Simulation summary

At the SevenNet-l3i5+D3(BJ) (machine-learned potential) level, CdSnO2 (P4mm, tetragonal) (pressure: 2 GPa) shows a minimum optical phonon frequency ω_min at the Γ point (imaginary modes negative) of 91.86 1/cm.

At the HSE06 level, BaSnTi2O6 (Pmm2, orthorhombic) shows a calculated VBM–CBM gap of 2.32 eV.

According to r2SCAN+rVV10, Sc2PbZrO6 (Pmn21) has a calculated VBM–CBM gap of 3.45 eV.

According to PBEsol, HfZr3CN3 (Amm2, orthorhombic) has a volume per atom of 11.9 Å3/atom.

According to LDA, Al4Te2SeS (Pm, monoclinic) (biaxial ε∥ = -0.5%, (100) plane) has a calculated Eg (direct) of 1.485 eV.

According to HSEsol, Sc2Ge2Te5 (P-3m1, trigonal) has a calculated Eg (direct) of 1.060 eV.

At the r2SCAN+rVV10 level, ZrPbS (P4/nmm, tetragonal) (biaxial ε∥ = -4.5%, (001) plane) shows a DOS at EF of 0.367 states/eV per atom.

According to rev-vdW-DF2, 1T-TiSe2 (P-3m1) (+0.8% biaxial strain in the (0001) plane) (remark: without LO-TO splitting) has a highest-frequency Γ mode without LO–TO splitting of 293 1/cm.

At the r²SCAN level, Ru4GeSi3 (R3) (+1.2% uniaxial strain along [0001]) shows an a-axis lattice constant of 6.667 angstrom, a lattice parameter c of 8.392 angstrom, a mass density of 8.653 g cm⁻³, a mean nearest-neighbor separation of 2.398 angstrom, a shortest Si–X distance (X in the first shell) of 2.385 angstrom and a maximum first-shell Si–neighbour separation r_max of 3.017 angstrom.

At the PBEsol level, MnCoB2 (Pmn21, orthorhombic) shows a net spin moment of 0.48 μB/atom. Experimentally, Co0.5Mn0.5B (alloy, Pnma) has a saturation moment per atom of 0.4245 μB (VSM).

At the BLYP level, a nanosheet of W2MoS3Se3 (remark: doubtful) shows an ionisation energy of 5.13 eV.

At the PBEsol level, 2H-ScCuO2 (pressure: 3 GPa) (remark: doubtful) shows a hole eff. mass (directional harmonic avg.) of 1.827 m_e.

At the PBE level, PbCaHf2O6 (P4/mmm) shows a calculated VBM–CBM gap of 3.19 eV.

According to PBE, PbVO3 (P4mm) (+0.75% biaxial strain in the (001) plane) has a net spin moment of 0.00 μB/atom.

According to PBE, BaYAg2O5 (P4/mmm, tetragonal) (with the lattice vectors of BaYCu2O5) has a N(E) within ~0.2 eV of EF of 0.278 states/eV per atom.

At the SevenNet-l3i5 (machine-learned potential) level, Cr3NiPb4 (P-3m1, trigonal) shows a minimum optical phonon frequency ω_min at the Γ point (imaginary modes negative) of 51.03 1/cm.

According to PET-OMAD-S (machine-learned potential), Rb2TlBiCl6 (Fm-3m, cubic) has a volume per atom of 35.8 Å3/atom.

According to PET-OMat-S+D3(BJ) (machine-learned potential), HfZrO4 (P-4m2) (+2% uniaxial strain along [110]) has an E_strain of 5.805 meV per atom and a uniaxial normal stress (compression negative) of 8.320 GPa.

At the vdW-DF-cx level, ordered Sc0.8In0.2N (R-3m, rhombohedral) shows an average electron effective mass of 0.37 m_e.

At the optB86b-vdW level, CoPd3GeSi3 (Pm, monoclinic) (pressure: 4 GPa) shows a volume per atom of 14.0 Å3/atom.

According to LDA, a sheet of InGaTe3 (remark: doubtful) has an ionisation energy of 5.42 eV.

At the SCAN level, SrBi (Cmcm, orthorhombic) (remark: doubtful: it includes the strain energy of another functional's geometry) shows a formation energy of -0.82 eV per atom.

At the PBEsol level, ordered Ge2.5Si0.5N4 (F-43m, cubic) shows a formation energy of -0.27 eV per atom.

At the PBE0@PBE level, GaAl3PAs3 (Cm, monoclinic) (+1.6% uniaxial strain parallel to [010]) shows a calculated VBM–CBM gap of 2.69 eV.

According to TPSS, Cd3S2Se (Cm, monoclinic) (biaxial ε∥ = -2.25%, (100) plane) has an average electron effective mass of 0.12 m_e.

According to HSE06, cubic ZrO2 has a calculated Eg (direct) of 5.464 eV. Experiment gives ZrO2 (monoclinic, P21/c) a smallest direct gap of 5.3 eV (electron energy loss spectroscopy).

At the PET-OMAD-S (machine-learned potential) level, InAu2Sb3 (P3m1) shows a minimum optical phonon frequency ω_min at the Γ point (imaginary modes negative) of 19.38 1/cm.

According to HSE06, K2TaNbO6 (P4/mmm) (+2.4% uniaxial strain along [001]) has a calculated VBM–CBM gap of 2.72 eV. In experiments on unstrained KTa0.5Nb0.5O3 (alloy), the band gap is 3.6 eV.

At the PBE level, Pt3Pd5Ge8 (Pm, monoclinic) (biaxial ε∥ = +1%, (100) plane) shows a volume per atom of 16.9 Å3/atom.

At the CHGNet 0.3.0 (machine-learned potential) level, WMoGeSi3 (Amm2) (-2.25% uniaxial strain along [010], other dimensions held) shows an E_strain of 4.218 meV per atom and a uniaxial normal stress (compression negative) of -4.931 GPa.

At the PET-OMat-S (machine-learned potential) level, Ti2TaRu3Ge3 (Amm2) shows a minimum optical phonon frequency ω_min at the Γ point (imaginary modes negative) of -32.13 1/cm.

According to EAM (force field), CuCo6Ni5 (P3m1, trigonal) has a G_VRH of 69.45 GPa, a VRH Young's modulus of 182.9 GPa, a c11 of 275.5 GPa, a c12 of 141.8 GPa, a c13 of 92.43 GPa and a c33 of 295.0 GPa.